Task: estimate the PBE result for Li2 Nb1 Os1 S6 (space group #148) (at 6 GPa).
Answer: D(E) averaged from about 0.2 eV below to about 0.2 eV above EF 0.661 states/eV per atom

Q: What does PET-OMAD-S (machine-learned potential) give for Al1 In1 P1 Sb1 (space group #160)?
A: The volume per atom is 26.8 A^3/atom.

Task: estimate the HSE06 result for a 2D sheet of Cu1 Ga1 Se1 Te1 (remark: doubtful: this k-mesh is coarse for a metal).
Answer: workfunction 4.92 eV

Q: What does PBEsol give for TiTaNbN3 (space group Pmm2) (-1% uniaxial strain along [001])?
A: The volume per atom is 10.2 A^3/atom.

Q: What does LDA give for Al5 Ga1 N6 (space group #123)?
A: The volume per atom is 8.3 A^3/atom.

Q: What does PET-MAD-S 1.6 (machine-learned potential) give for Ge2 N2 O1 (space group #44) (+1.5% uniaxial strain along [010])?
A: The volume per atom is 13.9 A^3/atom.
As measured, unstrained Ge2 N2 O1 (Cmc21) has a volume of 13.68 Å³/atom (diffraction).

Task: estimate the Stillinger-Weber (force field) result for a 2D sheet of molybdenum(IV) selenide (+0.5% biaxial strain in its plane) (remark: without LO-TO splitting).
Answer: highest phonon wavenumber at q = 0 (without LO–TO splitting) 404 1/cm

Q: What does LDA give for cubic zinc(II) selenide?
A: The ΔEf is -0.67 eV/atom.
Experimentally, it has a formation enthalpy of -163 kJ/mol (298 K).

Task: estimate the LDA result for Cu2 La1 Si2 (space group #139) (+1.5% uniaxial strain along [110]).
Answer: volume per atom 16.4 A^3/atom

Task: estimate the PBE result for O3-lithium cobaltate.
Answer: volume per atom 8.2 A^3/atom
In the lab, it shows a volume of 8.06 Å³/atom (diffraction).

Q: What does PBE give for Eu2 O1 Te1 (space group #166) (remark: doubtful)?
A: The D(E) averaged from about 0.2 eV below to about 0.2 eV above EF is 0.578 states/eV per atom and the spin polarisation of the electronic states near the Fermi level is 94.97 %.

Task: estimate the PBE+U result for Co1 Mn2 Mo1 O6 (space group #146).
Answer: volume per atom 11.5 A^3/atom

Task: estimate the PBE+D3(BJ) result for Ba3PbO (space group Pm-3m) (on the lattice of Sr3PbO).
Answer: ν (Hill average) 0.277, longitudinal sound speed in the polycrystalline material 4.228 km s⁻¹, polycrystalline shear wave velocity 2.348 km s⁻¹ and elastic Debye temperature θD 256.9 K

Task: estimate the PBEsol result for Ga1 In3 P4 (space group #215) (on the lattice of In3GaAs4).
Answer: calculated VBM–CBM gap 0.00 eV
Experiment gives In0.75Ga0.25P (P63mc) a band gap of 1.6 eV (nanostructure, 10 K, photoluminescence assigned to band-to-band emission).

Task: estimate the non-SCC DFTB (tight binding) result for α-cristobalite silicon dioxide (space group #92) (+2% uniaxial strain along [110]).
Answer: E_strain 1.068 meV atom⁻¹ and uniaxial tensile stress (negative in compression) 1.276 GPa

Task: estimate the PBEsol result for Al2 As1 Sb1 (space group #115) (remark: without LO-TO splitting).
Answer: highest phonon wavenumber at q = 0 (without LO–TO splitting) 355 1/cm

Q: What does GW (G0W0 from LDA) give for cubic zirconium oxide?
A: The calculated VBM–CBM gap is 5.03 eV.
Experimentally, it has a band gap of 5.8 eV (cubic fluorite, indirect).

Task: estimate the PW91 result for Bi1 Ca1 In2 P1 (space group #186).
Answer: D(E) averaged from about 0.2 eV below to about 0.2 eV above EF 0.107 states/eV per atom

Task: estimate the TASK result for Cl2 K1 Na1 (space group #164) (-0.75% biaxial strain in the (0001) plane).
Answer: CBM effective mass 0.49 m_e

Task: estimate the optB88-vdW result for TiO2(B) (space group C2/m).
Answer: volume per atom 12.1 A^3/atom
Experiment gives TiO2 (P42/mnm) a volume of 10.41 Å³/atom (diffraction).

Task: estimate the PBEsol result for C4 Hf1 Mo1 Ta2 (space group #160).
Answer: volume per atom 11.0 A^3/atom

Task: estimate the PBE+D3(BJ) result for PbMg2I6 (space group R3m) (-2.4% uniaxial strain along [0001]).
Answer: lattice parameter a 4.245 Å, unit-cell edge length c 61.28 Å, crystallographic density Dx 5.298 g/cm^3, mean NN distance 3.024 Å, shortest center-to-vertex distance in the I coordination polyhedron 2.939 Å and d_max from I to its first coordination shell 3.195 Å

Q: What does HSE06@PBE give for 2H-tungsten disulphide (space group #194) (-0.75% uniaxial strain along [11-20])?
A: The calculated Eg (direct) is 2.322 eV.
Measurements on unstrained WS2 (P63/mmc) find a smallest direct gap of 1.97 eV (spectroscopic ellipsometry).

Task: estimate the PBEsol result for wurtzite BeO (space group P63mc) (+1.6% uniaxial strain along [0001]).
Answer: low-frequency dielectric constant 7.2
Experiment gives unstrained BeO (P63mc) a static permittivity of 6.5 (298 K).